Relaxed structures from a DFT study of W on Pb's site in PbZrO3 (Pbam)

They can include metastable forms and reference structures, such as a clean host or a free molecule. Learned potentials proposed many of the starting structures, and made any amorphous part.

A periodic cell (O96Pb31WZr32, charge -3, atomic moments summing to 0.9 μB), relaxed in r2SCAN:
160
Lattice="0 11.8259 -8.2202 0 -11.8259 -8.2202 -11.8314 0 -8.2202" pbc="T T T"
Zr -10.297 -1.454 -22.577
O -8.862 -0.032 -22.537
O -10.548 -1.784 -20.55
W -11.594 2.617 -20.556
O -9.948 3.932 -20.497
O -5.955 -0.052 -18.899
Zr -10.432 -7.403 -18.468
Zr -10.291 -1.453 -18.522
O -8.864 -0.016 -18.549
Zr -7.467 1.462 -18.499
Zr -10.338 4.432 -18.482
O -11.468 2.644 -18.371
O -6.063 -2.888 -18.255
O -5.697 2.766 -18.278
O -9.038 -3.075 -18.233
O -8.619 3.107 -18.155
Pb -10.572 -10.383 -16.454
Pb -7.144 -1.543 -16.479
O -4.791 -1.134 -16.46
Pb -7.699 -7.436 -16.419
O -10.126 -7.147 -16.417
O -7.711 -4.778 -16.421
Pb -10.154 -4.389 -16.445
O -10.594 -1.14 -16.417
O -7.078 1.098 -16.432
Pb -10.566 1.441 -16.431
Pb -4.677 1.497 -16.417
Pb -7.619 4.391 -16.386
O -10.085 4.731 -16.427
O -7.681 7.053 -16.439
Pb -10.122 7.491 -16.402
O -8.671 -8.739 -14.653
O -5.711 2.785 -14.666
O -9.082 -3.128 -14.599
O -3.058 -3.04 -14.638
O -6.119 -2.827 -14.608
O -11.589 2.759 -14.567
O -8.646 3.109 -14.601
O -2.758 3.107 -14.576
O -9.037 8.744 -14.643
O -11.536 -9.252 -14.519
Zr -7.477 -10.363 -14.372
Zr -4.514 -7.393 -14.369
Zr -7.348 -4.458 -14.387
Zr -10.311 -1.484 -14.387
Zr -4.381 -1.5 -14.405
O -3.075 0.039 -14.407
Zr -7.44 1.451 -14.382
Zr -1.522 1.455 -14.419
Zr -10.418 4.427 -14.374
Zr -7.352 7.361 -14.38
Zr -10.434 -7.433 -14.287
O -11.778 -5.848 -14.308
O -0.216 -0.306 -14.321
Zr -4.48 4.426 -14.345
O -6.029 5.812 -14.296
O -3.188 6.119 -14.267
O -5.958 -5.952 -14.196
O -8.888 0.008 -14.236
O -8.874 -5.949 -13.972
O -3.005 -5.902 -13.996
O -5.936 -0.012 -13.964
O -8.949 5.946 -14.009
O -1.394 1.186 -12.38
Pb -4.768 -10.359 -12.324
O -7.243 -9.995 -12.322
O -4.307 -7.773 -12.324
Pb -7.612 -7.381 -12.339
Pb -1.784 -7.379 -12.318
Pb -4.09 -4.465 -12.323
Pb -9.998 -4.414 -12.349
O -7.563 -4.093 -12.324
O -1.627 -4.118 -12.33
O -10.497 -1.857 -12.333
O -4.552 -1.804 -12.331
Pb -7.052 -1.484 -12.316
Pb -1.207 -1.258 -12.319
Pb -4.758 1.423 -12.324
Pb -10.675 1.504 -12.328
O -7.223 1.867 -12.326
O -10.203 4.064 -12.318
O -4.523 4.143 -12.318
Pb -7.694 4.42 -12.301
Pb -1.528 4.578 -12.309
Pb -10.046 7.344 -12.322
Pb -4.112 7.343 -12.346
O -7.566 7.694 -12.321
O -4.575 9.953 -12.332
Pb -7.045 10.355 -12.338
O -3.011 -5.894 -10.658
O -5.937 -0.007 -10.683
O -8.887 -5.91 -10.648
O -8.969 5.947 -10.621
O -0.058 5.819 -10.463
O -5.954 -5.955 -10.434
O -0.096 -6.021 -10.429
O -0.195 -0.251 -10.37
O -8.895 0.017 -10.431
O -3.205 6.121 -10.393
Zr -1.535 -10.371 -10.295
Zr -4.506 -7.395 -10.28
Zr -7.336 -4.444 -10.258
Zr -1.423 -4.434 -10.281
Zr -10.302 -1.484 -10.285
Zr -4.357 -1.467 -10.26
O -3.039 0.053 -10.32
Zr -7.445 1.46 -10.262
Zr -1.482 1.562 -10.337
Zr -4.506 4.434 -10.291
O -6.055 5.807 -10.346
Zr -7.368 7.364 -10.26
Zr -1.414 7.384 -10.27
Zr -4.368 10.351 -10.278
O -2.716 -8.691 -10.08
O -6.1 -2.822 -10.056
O -11.594 2.74 -10.09
O -9.036 -3.084 -10.034
O -3.061 -3.034 -10.021
O -5.731 2.786 -9.988
O -8.661 3.107 -10.048
O -2.846 3.068 -9.954
O -3.058 8.826 -9.987
O -0.12 8.911 -10.047
O -0.052 -2.989 -9.925
Pb -1.203 -1.402 -8.426
Pb -4.137 7.349 -8.365
O -1.175 -10.655 -8.271
O -10.589 -1.161 -8.251
Pb -4.654 1.526 -8.259
Pb -1.765 -7.425 -8.247
O -4.14 -7.129 -8.241
O -1.767 -4.834 -8.231
Pb -7.139 -1.536 -8.195
O -4.777 -1.125 -8.205
O -7.106 1.111 -8.215
O -1.149 1.227 -8.204
Pb -1.781 4.381 -8.177
O -4.161 4.74 -8.178
O -1.751 6.996 -8.217
Pb -4.136 -4.469 -8.082
Pb -1.185 10.33 -8.07
O -3.081 -2.999 -6.467
O -0.034 8.803 -6.533
O -6.071 -2.872 -6.393
O -0.167 -2.843 -6.385
O -5.72 2.781 -6.378
O -2.741 3.119 -6.37
Zr -1.411 -4.416 -6.181
Zr -4.367 -1.461 -6.171
Zr -1.521 1.464 -6.174
Zr -1.421 7.375 -6.155
O -2.991 0.044 -5.99
O -0.081 5.809 -5.986
O -5.953 -0.045 -5.753
O -0.019 -0.03 -5.779
O -1.714 -4.083 -4.113
Pb -1.161 -1.458 -4.136
O -1.305 1.839 -4.118
O -0.035 -0.053 -2.452
O -3.018 0.052 -2.245

A periodic cell (O96Pb31WZr32, charge -1, atomic moments summing to 2.6 μB), relaxed in r2SCAN:
160
Lattice="0 11.8259 -8.2202 0 -11.8259 -8.2202 -11.8314 0 -8.2202" pbc="T T T"
Zr -10.305 -1.445 -22.582
O -8.881 -0.015 -22.554
O -10.582 -1.784 -20.555
W -11.489 2.537 -20.558
O -10.004 3.951 -20.556
O -5.962 -0.046 -18.905
O -8.886 -0.009 -18.555
Zr -10.42 -7.41 -18.506
Zr -10.306 -1.445 -18.529
Zr -7.483 1.463 -18.518
O -11.518 2.627 -18.462
Zr -10.347 4.458 -18.471
O -6.058 -2.888 -18.269
O -5.718 2.775 -18.279
O -9.028 -3.059 -18.228
O -8.629 3.128 -18.219
Pb -10.561 -10.383 -16.452
Pb -7.597 -7.437 -16.493
Pb -10.127 -4.319 -16.498
Pb -7.151 -1.542 -16.492
O -4.781 -1.122 -16.459
Pb -4.705 1.501 -16.455
O -10.134 -7.131 -16.441
O -7.69 -4.788 -16.439
O -10.591 -1.138 -16.418
O -7.096 1.11 -16.447
Pb -10.57 1.436 -16.446
Pb -7.597 4.394 -16.402
O -10.13 4.683 -16.45
O -7.694 7.027 -16.449
Pb -10.127 7.511 -16.395
O -8.641 -8.709 -14.688
O -3.034 -3.008 -14.679
O -5.699 2.76 -14.663
O -9.028 8.765 -14.662
O -9.031 -3.077 -14.626
O -6.083 -2.854 -14.623
O -11.565 2.712 -14.556
O -8.631 3.129 -14.61
O -2.721 3.136 -14.512
Zr -7.484 -10.361 -14.372
O -11.521 -9.196 -14.435
Zr -10.343 -7.367 -14.422
Zr -4.513 -7.4 -14.382
Zr -7.341 -4.453 -14.404
Zr -10.304 -1.481 -14.384
Zr -4.39 -1.51 -14.408
Zr -1.57 1.43 -14.434
Zr -7.445 1.456 -14.397
Zr -10.422 4.414 -14.384
Zr -4.486 4.427 -14.361
Zr -7.357 7.357 -14.397
O -0.231 -0.283 -14.312
O -3.103 0.084 -14.341
O -6.067 5.774 -14.312
O -5.984 -5.982 -14.232
O -8.928 0.047 -14.244
O -3.204 6.111 -14.238
O -8.936 -5.904 -14.02
O -3.041 -5.866 -14.027
O -5.971 -0.038 -13.971
O -8.976 5.953 -14.031
Pb -7.656 4.416 -12.355
Pb -4.751 -10.387 -12.335
O -7.254 -9.976 -12.335
O -4.319 -7.754 -12.335
Pb -7.62 -7.423 -12.319
Pb -1.81 -7.441 -12.335
Pb -4.116 -4.5 -12.344
Pb -10.004 -4.4 -12.342
O -7.579 -4.12 -12.334
O -1.631 -4.096 -12.335
O -10.51 -1.86 -12.334
O -4.555 -1.824 -12.334
Pb -7.07 -1.466 -12.34
Pb -1.201 -1.291 -12.338
O -1.339 1.278 -12.335
Pb -4.769 1.437 -12.349
Pb -10.658 1.513 -12.335
O -7.237 1.87 -12.334
O -10.204 4.045 -12.334
O -4.553 4.143 -12.335
Pb -1.566 4.573 -12.335
Pb -10.041 7.331 -12.335
Pb -4.135 7.344 -12.336
O -7.57 7.688 -12.335
O -4.575 9.958 -12.334
Pb -7.044 10.34 -12.334
O -5.971 -0.041 -10.692
O -8.939 -5.904 -10.65
O -3.041 -5.868 -10.646
O -8.977 5.956 -10.633
O -0.115 5.769 -10.502
O -5.99 -5.987 -10.437
O -0.098 -6.035 -10.436
O -0.23 -0.28 -10.354
O -8.929 0.048 -10.421
O -3.21 6.118 -10.423
Zr -1.534 -10.37 -10.291
Zr -4.511 -7.398 -10.287
Zr -1.427 -4.467 -10.298
Zr -7.342 -4.449 -10.266
Zr -10.301 -1.48 -10.286
Zr -4.394 -1.509 -10.265
O -3.099 0.079 -10.323
Zr -7.442 1.457 -10.275
Zr -4.488 4.423 -10.311
O -6.06 5.78 -10.345
Zr -7.357 7.353 -10.274
Zr -1.425 7.379 -10.275
Zr -4.367 10.351 -10.274
Zr -1.572 1.427 -10.237
O -2.721 3.137 -10.158
O -2.716 -8.686 -10.123
O -11.57 2.715 -10.109
O -9.028 -3.076 -10.035
O -3.037 -3.011 -9.976
O -6.077 -2.861 -10.04
O -5.711 2.771 -9.992
O -8.646 3.116 -10.039
O -3.047 8.832 -9.972
O -0.107 8.885 -10.016
O -0.045 -3.017 -9.894
Pb -1.183 -1.547 -8.354
Pb -4.129 7.348 -8.352
Pb -1.754 -7.431 -8.255
O -10.593 -1.141 -8.251
O -1.19 -10.579 -8.244
O -4.136 -7.16 -8.244
O -1.75 -4.864 -8.225
Pb -7.152 -1.532 -8.183
O -4.781 -1.123 -8.209
O -7.093 1.101 -8.22
O -1.188 1.259 -8.205
Pb -4.706 1.498 -8.216
Pb -1.755 4.388 -8.195
O -4.133 4.668 -8.205
O -1.751 6.965 -8.223
Pb -4.127 -4.457 -8.107
Pb -1.179 10.284 -8.097
O -0.042 8.806 -6.551
O -3.051 -2.997 -6.477
O -6.055 -2.891 -6.398
O -0.106 -2.941 -6.436
O -5.72 2.774 -6.391
O -2.711 3.143 -6.325
Zr -1.424 -4.449 -6.176
Zr -4.369 -1.471 -6.174
Zr -1.532 1.454 -6.155
Zr -1.425 7.361 -6.154
O -3.024 0.062 -5.974
O -0.098 5.787 -6.011
O -0.114 -6.056 -5.947
O -0.072 -0.083 -5.792
O -5.962 -0.048 -5.763
O -1.718 -4.123 -4.115
Pb -1.177 -1.439 -4.111
O -1.305 1.831 -4.114
O -0.071 -0.083 -2.434
O -3.024 0.06 -2.253

A periodic cell (O96Pb31WZr32, charge +3, atomic moments summing to 0.9 μB), relaxed in r2SCAN:
160
Lattice="0 11.8259 -8.2202 0 -11.8259 -8.2202 -11.8314 0 -8.2202" pbc="T T T"
Zr -10.369 -1.518 -22.56
O -9.383 0.559 -21.956
W -10.96 1.446 -21.027
O -10.5 -1.902 -20.534
O -10.354 3.383 -20.533
O -11.199 0.569 -19.43
O -5.827 0.037 -18.848
O -11.753 5.892 -18.758
O -11.788 -5.849 -18.648
Zr -10.421 -7.394 -18.502
Zr -10.211 -1.497 -18.527
O -8.628 -0.221 -18.522
Zr -7.442 1.453 -18.497
Zr -10.37 4.326 -18.538
O -6.167 -2.785 -18.302
O -9.116 -3.133 -18.236
O -5.758 2.851 -18.207
O -8.75 2.981 -18.125
O -11.806 2.956 -18.001
Pb -10.599 -10.365 -16.594
Pb -7.6 -7.478 -16.495
Pb -7.168 -1.472 -16.465
O -10.707 -1.141 -16.51
Pb -4.721 1.513 -16.476
O -10.074 4.778 -16.478
O -7.718 7.042 -16.456
O -10.15 -7.163 -16.386
O -7.728 -4.829 -16.42
Pb -10.086 -4.415 -16.414
O -4.746 -1.182 -16.439
O -7.058 1.107 -16.426
Pb -10.576 1.553 -16.399
Pb -7.664 4.367 -16.436
Pb -10.076 7.39 -16.434
O -9.053 -3.1 -14.67
O -3.092 -3.054 -14.669
O -11.648 2.802 -14.66
O -8.559 -8.602 -14.593
O -6.062 -2.904 -14.577
O -0.159 -2.786 -14.594
O -5.692 2.777 -14.609
O -8.674 3.104 -14.615
O -2.727 3.148 -14.596
O -8.974 8.892 -14.642
Zr -1.667 1.449 -14.464
O -11.481 -9.278 -14.444
Zr -10.341 -7.428 -14.363
Zr -4.484 -7.379 -14.406
Zr -7.358 -4.428 -14.372
Zr -10.307 -1.48 -14.41
Zr -4.416 -1.505 -14.388
Zr -7.454 1.439 -14.383
Zr -10.423 4.455 -14.407
Zr -4.517 4.461 -14.379
Zr -7.347 7.387 -14.376
Zr -7.482 -10.32 -14.311
O -8.912 0.018 -14.281
O -6.037 -6.025 -14.171
O -3.022 0.018 -14.235
O -5.964 5.884 -14.247
O -8.934 5.963 -14.057
O -2.991 -5.884 -14.018
O -5.946 -0.04 -13.988
O -2.984 5.93 -14.007
O -8.979 -5.957 -13.863
O -0.048 0.048 -13.907
Pb -1.809 -7.408 -12.358
Pb -7.484 -7.314 -12.413
Pb -10.691 1.462 -12.377
Pb -4.796 1.5 -12.397
O -1.175 1.935 -12.383
Pb -7.734 4.403 -12.364
Pb -1.749 4.52 -12.419
Pb -4.742 -10.353 -12.347
O -7.147 -9.965 -12.29
O -4.295 -7.76 -12.333
O -7.566 -4.081 -12.327
O -1.643 -4.034 -12.335
O -10.483 -1.779 -12.334
O -4.538 -1.835 -12.312
Pb -1.279 -1.656 -12.276
Pb -7.052 -1.498 -12.257
O -7.223 1.831 -12.322
O -10.222 4.097 -12.348
O -4.345 4.082 -12.331
Pb -10.057 7.308 -12.286
Pb -4.105 7.397 -12.322
O -7.563 7.724 -12.319
O -4.605 9.985 -12.324
Pb -10.072 -4.444 -12.25
Pb -4.155 -4.443 -12.249
Pb -7.052 10.305 -12.19
O -8.876 -6.023 -10.75
O -2.911 -5.922 -10.648
O -11.791 0.021 -10.593
O -5.841 0.042 -10.587
O -8.875 5.889 -10.619
O -2.921 5.869 -10.609
O -5.902 -5.904 -10.493
O -2.681 -0.142 -10.466
O -8.828 -0.045 -10.41
O -5.893 5.935 -10.412
Zr -4.493 -7.388 -10.274
Zr -7.347 -4.46 -10.284
Zr -1.425 -4.435 -10.258
Zr -10.28 -1.476 -10.277
Zr -4.306 -1.42 -10.277
Zr -7.449 1.464 -10.254
Zr -1.5 1.583 -10.304
Zr -4.499 4.444 -10.29
Zr -7.336 7.342 -10.266
Zr -1.382 7.323 -10.293
Zr -4.36 10.355 -10.261
O -0.309 -2.628 -10.162
O -2.789 -8.746 -10.062
O -9.105 -3.161 -10.056
O -3.181 -3.134 -10.053
O -6.114 -2.826 -10.064
O -11.679 2.826 -10.095
O -8.73 3.063 -10.061
O -5.797 2.865 -9.956
O -2.854 2.97 -10.026
O -3.137 8.701 -10.035
O -0.184 9.005 -10.024
Pb -1.77 -7.399 -8.281
O -1.15 1.016 -8.288
Pb -1.241 10.263 -8.309
O -1.182 -10.639 -8.216
O -4.125 -7.05 -8.224
O -1.73 -4.763 -8.216
Pb -4.196 -4.344 -8.175
Pb -7.077 -1.565 -8.231
Pb -1.275 -1.509 -8.181
O -4.688 -1.179 -8.232
O -10.613 -1.071 -8.177
O -7.23 1.168 -8.159
Pb -4.756 1.536 -8.191
Pb -1.702 4.393 -8.232
O -4.177 4.759 -8.22
O -1.73 7.061 -8.227
Pb -4.145 7.443 -8.245
O -6.029 -2.907 -6.481
O -3.119 -3.093 -6.372
O -0.141 -2.876 -6.377
O -5.736 2.788 -6.365
O -2.765 3.087 -6.431
Zr -1.399 -4.466 -6.156
Zr -4.402 -1.481 -6.151
Zr -1.549 1.437 -6.216
Zr -1.45 7.366 -6.174
O -3.012 0.021 -6.041
O -0.056 5.877 -6.024
O -0.06 -6.067 -5.91
O -6.055 -0.073 -5.849
O -0.029 -0.033 -5.829
O -1.623 -4.097 -4.103
Pb -1.14 -1.489 -4.112
O -1.342 1.788 -4.149
O -2.885 -0.071 -2.18
Zr -1.544 1.468 -2.099

A periodic cell (O48Pb15WZr16, charge +4), relaxed in r2SCAN with forces of up to 0.60 eV/Å left:
80
Lattice="-5.9157 0 8.2202 5.9157 0 8.2202 0 11.8259 0" pbc="T T T"
O -0.005 3.016 1.604
O -0.22 9.14 1.938
Zr -1.375 7.339 2.059
O 0.071 5.916 2.396
O 0.208 0.357 2.716
W 1.457 0.741 4.109
O -1.728 1.945 4.109
O 1.545 2.499 4.107
Pb -1.674 4.513 4.11
Pb 1.747 7.227 4.11
O -1.627 7.793 4.111
Pb -1.321 10.197 4.109
O 1.288 10.269 4.11
O 2.769 0.202 5.499
O 0.208 0.357 5.503
O 2.916 5.835 5.65
O -2.912 5.911 5.811
O 0.071 5.917 5.824
Zr -1.566 1.56 6.122
O -2.859 11.776 6.076
Zr -1.374 7.339 6.163
Zr 1.516 10.232 6.18
Zr -4.35 10.393 6.182
O -3.115 8.737 6.345
O -0.222 9.14 6.286
Zr 1.484 4.417 6.353
O 2.836 8.797 6.395
O -2.875 3.058 6.544
O 3.088 3.069 6.535
O -0.007 3.018 6.608
Pb -4.118 7.468 8.096
O -1.231 1.06 8.239
O 4.682 1.054 8.203
Pb -4.723 1.553 8.196
Pb 1.195 1.554 8.243
Pb -1.58 4.316 8.186
O -4.254 4.903 8.205
O 1.656 4.903 8.237
O -1.729 7.098 8.21
O 4.191 7.105 8.232
Pb 4.695 10.325 8.17
O 1.21 10.719 8.152
Pb 4.34 4.317 8.252
Pb 1.798 7.47 8.349
Pb -1.22 10.331 8.273
O -4.704 10.714 8.288
O -2.826 3.069 9.909
O 3.047 3.065 9.897
O 0.126 2.873 9.988
O -3.078 8.795 10.047
O -0.105 8.946 10.034
Zr -4.432 4.415 10.09
O 2.808 8.747 10.093
Zr -1.49 1.542 10.303
Zr 4.349 1.56 10.316
Zr 1.47 4.456 10.31
Zr -1.394 7.394 10.293
Zr -4.397 10.232 10.261
Zr 1.563 10.392 10.261
O 3.044 11.787 10.367
O -0.038 5.865 10.52
O 2.999 5.918 10.629
O -0.048 11.788 10.571
O -3.002 5.833 10.792
O -3.145 0.2 10.941
Pb 1.248 1.459 12.325
O -1.182 1.893 12.332
O 1.61 4.021 12.331
Pb -1.45 4.634 12.328
Pb 1.806 7.491 12.337
O -1.579 7.719 12.33
O 1.392 10.075 12.331
Pb -1.108 10.35 12.337
O -0.031 5.872 14.141
O -0.042 11.794 14.091
Zr -1.49 1.543 14.359
Zr 1.469 4.455 14.35
Zr -1.395 7.393 14.368
O -0.112 8.953 14.618
O 0.116 2.883 14.685

A periodic cell (O96Pb31WZr32, charge +4), relaxed in r2SCAN:
160
Lattice="0 11.8259 -8.2202 0 -11.8259 -8.2202 -11.8314 0 -8.2202" pbc="T T T"
O -9.078 0.223 -21.945
O -11.634 0.32 -21.925
O -10.493 -1.577 -20.549
W -10.375 0.736 -20.549
O -10.309 2.489 -20.549
O -9.078 0.222 -19.154
O -11.634 0.32 -19.173
O -6.008 -0.035 -18.845
O -11.771 5.91 -18.752
Zr -10.447 -7.398 -18.535
Zr -10.382 -1.591 -18.454
Zr -7.42 1.55 -18.517
O -9.056 -3.028 -18.253
Zr -10.387 4.386 -18.317
O -11.731 -8.965 -18.204
O -6.117 -2.866 -18.219
O -5.78 2.84 -18.208
O -8.721 3.108 -18.182
Pb -10.68 -10.309 -16.504
O -10.121 -6.985 -16.459
O -10.669 -1.088 -16.49
O -7.216 1.127 -16.476
O -7.764 -4.828 -16.431
Pb -10.101 -4.422 -16.432
Pb -7.117 -1.545 -16.402
O -4.746 -1.196 -16.438
O -1.177 1.026 -16.416
Pb -10.68 1.516 -16.376
Pb -4.71 1.523 -16.403
Pb -7.545 4.341 -16.359
O -10.121 4.841 -16.421
O -7.764 6.998 -16.447
Pb -10.1 7.404 -16.444
O -2.901 3.003 -14.776
O -8.72 -8.717 -14.695
O -11.726 2.857 -14.673
O -5.804 2.85 -14.687
Zr -10.387 -7.44 -14.563
O -9.105 -3.132 -14.649
O -3.183 -3.114 -14.609
O -6.143 -2.85 -14.604
O -8.722 3.114 -14.617
O -9.052 8.802 -14.626
O -0.258 -2.692 -14.477
Zr -7.42 -10.277 -14.362
Zr -4.494 -7.369 -14.398
Zr -7.396 -4.448 -14.37
Zr -10.322 -1.488 -14.384
Zr -4.373 -1.452 -14.389
Zr -7.488 1.447 -14.394
Zr -4.506 4.443 -14.385
Zr -7.349 7.355 -14.37
Zr -10.381 10.235 -14.425
O -2.83 -0.109 -14.295
Zr -1.569 1.552 -14.33
Zr -10.447 4.429 -14.344
O -8.888 -0.026 -14.227
O -5.975 5.867 -14.248
O -6.003 -5.969 -14.145
O -11.772 -5.918 -14.127
O -5.907 0.018 -14.064
O -2.962 -5.919 -14
O -11.822 0.03 -14.043
O -8.941 5.942 -13.974
O -2.925 5.855 -14.036
O -8.959 -6.006 -13.862
Pb -4.751 -10.364 -12.33
O -7.1 -9.89 -12.33
O -4.319 -7.798 -12.329
Pb -1.824 -7.427 -12.331
Pb -7.44 -7.216 -12.33
Pb -10.141 -4.527 -12.329
Pb -4.178 -4.406 -12.327
O -7.567 -4.084 -12.329
O -1.709 -3.999 -12.33
O -10.501 -1.76 -12.329
O -4.559 -1.811 -12.329
Pb -1.371 -1.609 -12.329
Pb -7.09 -1.486 -12.328
Pb -10.686 1.361 -12.331
Pb -4.778 1.491 -12.33
O -7.256 1.829 -12.329
O -1.745 1.915 -12.329
O -4.309 4.044 -12.329
O -10.266 4.062 -12.33
Pb -7.699 4.402 -12.331
Pb -1.781 4.517 -12.33
Pb -10.074 7.255 -12.328
Pb -4.092 7.428 -12.329
O -7.535 7.733 -12.329
O -4.644 9.976 -12.329
Pb -7.104 10.33 -12.329
O -8.958 -6.007 -10.797
O -2.96 -5.92 -10.658
O -8.94 5.94 -10.685
O -11.82 0.032 -10.615
O -5.906 0.02 -10.595
O -2.924 5.854 -10.624
O -6.002 -5.967 -10.515
O -0.001 -5.872 -10.499
O -2.829 -0.11 -10.365
O -8.886 -0.029 -10.431
O -5.971 5.871 -10.408
Zr -1.57 -10.38 -10.271
Zr -4.494 -7.369 -10.261
Zr -1.47 -4.468 -10.274
Zr -7.396 -4.448 -10.288
Zr -10.322 -1.488 -10.275
Zr -4.373 -1.451 -10.269
Zr -7.489 1.447 -10.265
Zr -1.569 1.552 -10.329
Zr -4.506 4.442 -10.275
Zr -7.349 7.355 -10.287
Zr -1.396 7.35 -10.27
Zr -4.427 10.336 -10.279
O -0.26 -2.69 -10.18
O -3.186 -3.116 -10.052
O -6.146 -2.848 -10.056
O -3.177 8.698 -10.079
O -0.224 9.039 -10.082
O -2.837 -8.774 -9.995
O -9.108 -3.135 -10.01
O -5.806 2.852 -9.97
O -8.726 3.11 -10.039
O -2.902 3.002 -9.883
O -0.007 2.973 -9.867
Pb -7.117 -1.545 -8.256
Pb -4.711 1.523 -8.257
Pb -7.546 4.341 -8.301
Pb -1.369 10.361 -8.307
Pb -1.755 -7.475 -8.22
O -4.218 -7.002 -8.231
O -1.736 -4.715 -8.225
Pb -4.194 -4.363 -8.194
O -4.746 -1.196 -8.221
O -10.669 -1.088 -8.168
O -1.177 1.027 -8.242
O -7.216 1.127 -8.182
Pb -1.755 4.352 -8.219
O -4.217 4.823 -8.207
O -1.736 7.11 -8.214
Pb -4.194 7.463 -8.244
Pb -1.368 -1.465 -8.131
O -0.006 -8.853 -6.573
O -3.173 -3.125 -6.362
O -6.113 -2.869 -6.44
O -0.221 -2.789 -6.358
O -5.777 2.837 -6.449
O -2.833 3.056 -6.439
Zr -1.396 -4.475 -6.169
Zr -4.426 -1.49 -6.159
Zr -1.57 1.446 -6.167
Zr -1.47 7.359 -6.165
O -2.962 -0.057 -6.085
O -0.004 5.951 -5.94
O -6.009 -0.036 -5.814
O -1.652 -4.1 -4.11
Pb -1.17 -1.539 -4.108
O -1.394 1.797 -4.109
O -2.961 -0.059 -2.132

A periodic cell (O48Pb15WZr16, charge +4), relaxed in r2SCAN with forces of up to 0.14 eV/Å left:
80
Lattice="-5.9157 0 8.2202 5.9157 0 8.2202 0 11.8259 0" pbc="T T T"
O -0.065 11.759 1.874
Zr -1.429 7.335 2.047
O -0.194 8.942 2.058
Zr 1.507 10.456 2.138
O -0.036 5.841 2.305
O 0.198 2.756 2.369
Pb 1.71 7.444 4.002
O 1.878 1.109 4.145
Pb -1.889 4.641 4.103
O -1.644 7.679 4.146
Pb -1.192 10.015 4.067
O -1.064 1.38 4.204
W 0.645 2.302 4.159
O 1.532 3.965 4.168
O 1.234 10.164 4.192
O 2.91 5.872 5.744
O -2.977 5.887 5.794
O 0.214 2.681 5.988
Zr 4.226 1.425 6.145
O -0.065 5.85 6.141
Zr 4.458 7.346 6.194
Zr -1.43 7.398 6.235
Zr 1.605 10.196 6.232
Zr -4.396 10.348 6.17
O -2.909 11.778 6.166
Zr -1.728 1.539 6.277
Zr 1.503 4.559 6.295
O -3.201 8.669 6.276
O -0.291 9.119 6.261
O -2.866 3.072 6.415
O 3.094 3.105 6.397
O 3.014 11.657 6.364
O 2.714 8.629 6.457
Pb -4.851 1.406 8.015
O -1.149 1.232 8.157
O -4.212 4.734 8.235
O 4.119 7.059 8.242
Pb 4.761 10.327 8.207
O 1.048 10.637 8.186
O 4.609 1.63 8.276
Pb 4.183 4.112 8.281
Pb -1.762 4.487 8.266
O 1.752 4.729 8.291
O -1.833 7.093 8.273
Pb -4.264 7.717 8.27
O -4.589 10.18 8.251
Pb 1.749 7.399 8.377
Pb -1.39 10.379 8.393
Pb 1.257 1.312 8.556
O -2.785 3.123 10.062
O 2.748 8.727 10.106
O -2.783 11.636 10.148
O 0.14 2.807 10.204
O 3.119 3.034 10.219
Zr -4.425 4.524 10.214
O -3.237 8.668 10.219
O -0.282 9.042 10.183
O 2.866 11.821 10.244
Zr 4.315 1.328 10.259
Zr -1.624 1.468 10.316
Zr 1.382 4.425 10.339
Zr -1.476 7.382 10.321
Zr 1.451 10.313 10.281
O 0.068 0.115 10.386
O -0.116 5.842 10.468
O 2.905 5.913 10.715
O -3.004 5.866 10.75
Pb 1.08 1.569 12.26
O 1.224 10.199 12.344
O -1.257 1.61 12.361
O 1.577 4.073 12.37
Pb -1.635 4.483 12.381
O -1.713 7.777 12.366
Pb -1.212 10.167 12.354
Pb 1.76 7.409 12.456
O -0.093 5.868 14.104
Zr 1.339 4.461 14.4
O 0.12 2.836 14.532
O -0.247 8.99 14.481
O 0.013 0.036 14.601

A periodic cell (O48Pb15WZr16, charge +2, atomic moments summing to 1.8 μB), relaxed in r2SCAN with forces of up to 0.13 eV/Å left:
80
Lattice="-5.9157 0 8.2202 5.9157 0 8.2202 0 11.8259 0" pbc="T T T"
O -0.277 9.218 1.947
Zr -1.416 7.469 2.024
Zr -1.438 1.511 2.067
O 0.276 2.855 2.071
O 0.031 6.015 2.239
O 0.383 0.429 2.691
W 1.812 1.789 3.06
Pb -1.767 4.478 4.029
O -1.782 1.806 4.123
O 1.725 3.693 4.058
O -1.619 7.791 4.113
O 1.31 9.998 4.122
Pb 1.8 7.507 4.213
Pb -1.141 10.221 4.185
O 3.034 5.763 5.724
O -2.906 5.867 5.825
O 0.073 5.908 5.962
O -0.043 11.786 6.011
O -3.107 0.139 6.089
Zr -1.437 1.461 6.12
Zr 4.351 1.469 6.068
Zr 1.455 4.374 6.076
Zr -1.399 7.331 6.153
Zr -4.414 10.356 6.162
Zr 1.535 10.39 6.154
O 2.705 8.644 6.313
O -0.194 8.991 6.345
O 3.018 11.739 6.31
O -3.115 8.783 6.412
O 0.047 2.925 6.519
O -2.874 3.031 6.476
O 3.004 2.953 6.626
Pb -4.567 1.454 7.929
Pb 1.369 1.544 8.046
Pb -1.73 4.315 8.063
Pb -1.171 10.304 8.147
Pb 4.599 10.469 8.087
O -1.279 1.165 8.245
O 4.792 1.181 8.232
Pb 4.128 4.377 8.169
O -4.226 4.789 8.2
O 1.766 4.811 8.187
O -1.769 7.075 8.22
O 4.141 7.109 8.208
Pb -4.126 7.513 8.152
Pb 1.723 7.458 8.208
O 1.204 10.565 8.243
O -4.781 10.742 8.242
O -2.951 2.931 10.037
O 3.188 3.091 9.982
O -3.157 8.793 10.043
O 0.121 2.925 10.09
O 2.724 8.694 10.108
O -0.193 9.03 10.118
Zr -1.321 1.468 10.219
Zr 1.452 4.497 10.24
Zr -4.479 4.613 10.207
Zr -1.404 7.416 10.272
Zr -4.398 10.376 10.282
Zr 1.582 10.389 10.271
O 3.102 11.777 10.345
O -3.068 0.162 10.416
O 0.064 5.985 10.484
O 3.019 5.926 10.634
O 0.013 0.012 10.663
O -2.898 5.842 10.688
Pb 1.79 7.43 12.243
O -2.193 1.71 12.276
O 1.75 4.057 12.293
Pb -1.697 4.526 12.275
O -1.653 7.74 12.324
O 1.351 10.04 12.336
Pb -1.116 10.331 12.29
Pb 1.669 1.515 12.418
O -0.065 0.011 14.033
O 0.023 5.94 14.151
Zr 1.417 4.46 14.331
O 0.088 2.841 14.36
Zr -1.406 7.387 14.377
O -0.185 9.015 14.572
